First-principles data

Ta₃C [Immm]
functional: rev-vdW-DF2
volume: 15.1 Å³/atom

V₃NiLi₁₁O₁₀F₅ [C2]
functional: r2SCAN+U
volume: 8.4 Å³/atom

Al₂Rh₁₃ [P-1]
functional: r2SCAN
volume: 13.7 Å³/atom

K3CuO2 [P41212]
functional: r2SCAN+U
volume: 20.3 Å³/atom

Nb6V3O11 [P-3m1]
functional: r2SCAN
volume: 11.4 Å³/atom

NaVO3 [Pm]
functional: r2SCAN+U
volume: 11.7 Å³/atom
measured: NaVO3 (Cc): volume 13.74 Å³/atom (diffraction)

HfCu₃NaSe₄ [P-43m]
functional: HSE06
volume: 24.2 Å³/atom

Bi₂SrO₄ [C2/c]
functional: HSE06+D3
volume: 17.9 Å³/atom